First-principles data

HSE run on BaAgP (P-6m2), -1.5% uniaxial strain along [0001] finished: average volume per atom = 26 Å^3/atom; vs lab value: unstrained BaAgP (P63/mmc): volume 25.76 Å³/atom (diffraction)
DFT-LDA run on L21 Ni2CuSb finished: density of electronic states g(E) within roughly 0.2 eV on either side of the Fermi level = 0.470 states/eV per atom, Fermi velocity averaged over the Fermi surface = 6.631 10⁵ m/s
r2SCAN+D3(BJ) run on As2SSe2 (R-3m), +3% biaxial strain in the (0001) plane finished: lowest q = 0 optical phonon frequency ν_opt (minus sign if imaginary) = -61.89 cm⁻¹
r²SCAN run on Mg2GeO4 (Fddd) finished: CBM effective mass = 0.35 m₀